[r2SCAN+rVV10] CrRh2 intermetallic in Cmcm, (010) slab, thickness t = 13.7 Å: E_surf = 3.41 J m-2
[r²SCAN] VNi5P in P4/mmm: volume per atom = 11.3 Å³/atom
[r²SCAN] vanadium niobium oxide (VNbO4) in Pmma, Hf incorporated on the Nb sublattice (Hf(Nb)), 1-in-4 replacement: unit cell dimension a = 3.916 Å, length of lattice vector b = 6.226 Å, length of lattice vector c = 8.830 Å, avg. dopant–NN distance (5 neighbors) = 2.024 Å, ΔV_atom/V_atom = 0.295 %
[r²SCAN] L21 TaNi2Al: unit cell dimension a = 5.935 Å, volumetric mass density = 10.34 g/cm3, average distance from each atom to its closest neighbor = 2.570 Å, shortest interatomic distance d_min = 2.570 Å; vs experiment: a = 5.96 Å